## Mg3Au12In (#123), neutral V_Au (site 5 of 5), 32-atom cell
r2SCAN+rVV10 results
near-Fermi-level density of states (DOS, window half-width ≈ 0.4 eV): 0.301 states/eV per atom

## Ta4FeCo (#97), neutral V_Co, 24-atom cell
HSE06 results
near-Fermi-level density of states (DOS, window half-width ≈ 0.4 eV): 0.762 states/eV per atom

## Sc4AsTe3 (Cmmm)
HSE06 results
near-Fermi-level density of states (DOS, window half-width ≈ 0.4 eV): 0.430 states/eV per atom

## La2MoSTe4 (Pm)
mBEEF results
near-Fermi-level density of states (DOS, window half-width ≈ 0.4 eV): 0.627 states/eV per atom

## NbVC (#156), neutral Vac_Nb (site 1 of 3), 36-atom cell
r2SCAN+SOC results
near-Fermi-level density of states (DOS, window half-width ≈ 0.4 eV): 0.574 states/eV per atom

## YMn2Ga2C (#123), neutral V_Ga, 24-atom cell
r²SCAN results
near-Fermi-level density of states (DOS, window half-width ≈ 0.4 eV): 0.424 states/eV per atom
spin polarization near the Fermi level: 11.63 %
net μ_spin per cell: 22.56 μB
maximum local spin moment: 2.981 μB

## Au4In3Sb (#25), Hg_Au (next to 2 Au, 3 In and 4 Sb), 25% Hg
PBEsol results
near-Fermi-level density of states (DOS, window half-width ≈ 0.4 eV): 0.360 states/eV per atom

## Ti3Cu (#223), neutral V_Ti, 32-atom cell
r²SCAN results
near-Fermi-level density of states (DOS, window half-width ≈ 0.4 eV): 1.179 states/eV per atom

## 6R-TaSe2 (#160), Ti_Ta (site 1 of 2), 1 in 8
r2SCAN+rVV10 results
remark: doubtful: the cells may differ in a second way, such as a distortion that only some of them made, so their differences needn't come from the stated change
near-Fermi-level density of states (DOS, window half-width ≈ 0.4 eV): 0.515 states/eV per atom

## Ni2Cu (#141)
r2SCAN+rVV10 results
near-Fermi-level density of states (DOS, window half-width ≈ 0.4 eV): 0.979 states/eV per atom
spin polarization near the Fermi level: -65.98 %
maximum local spin moment: 0.663 μB

## Ir2Zn2Ga (#127), neutral Ir_Ga, 30-atom cell
PBEsol results
near-Fermi-level density of states (DOS, window half-width ≈ 0.4 eV): 0.348 states/eV per atom

## La5Ir2Sn (Fmmm), Bi substituting for Sn, 1 in 4
MGGAC results
near-Fermi-level density of states (DOS, window half-width ≈ 0.4 eV): 0.939 states/eV per atom

## L12 Ni3Fe
LDA results
near-Fermi-level density of states (DOS, window half-width ≈ 0.4 eV): 0.924 states/eV per atom
spin polarization near the Fermi level: -57.06 %
maximum local spin moment: 2.721 μB
measured: ordered moment = 2.97 μB (for Fe, neutron diffraction)

## WTiMo2S8 (P3m1), neutral W-on-Mo antisite (site 2 of 2), 36-atom cell
r2SCAN+D3(BJ) results
near-Fermi-level density of states (DOS, window half-width ≈ 0.4 eV): 0.143 states/eV per atom

## Bi2O2Te (I4/mmm), Fe substituting for Bi, 1 in 10
PBEsol results
near-Fermi-level density of states (DOS, window half-width ≈ 0.4 eV): 0.202 states/eV per atom
spin polarization near the Fermi level: -40.51 %
net μ_spin per cell: 4.553 μB
maximum local spin moment: 3.512 μB

## Ca2Ir4NiP3 (#115), Cu_Ir (site 3 of 3), 1 in 12
r²SCAN results
near-Fermi-level density of states (DOS, window half-width ≈ 0.4 eV): 0.481 states/eV per atom